Simulation summary

At the PET-OMat-S (machine-learned potential) level, Ni3CoPt4 (C2/m) shows a GH of 91.01 GPa, a Young's modulus (Voigt–Reuss–Hill average) of 237.5 GPa, a Poisson's ratio νH in the Hill approximation of 0.305, a longitudinal wave velocity of the polycrystalline aggregate of 4.529 km/s, a polycrystalline shear wave velocity of 2.401 km/s and a Debye temperature from elastic wave velocities of 336.8 K.

According to DFT (r2SCAN), melilite-type dicalcium magnesium disilicate has an incompressibility of 99 GPa. Measurements on it find a bulk modulus of 93.5 GPa (powder, synchrotron X-ray diffraction).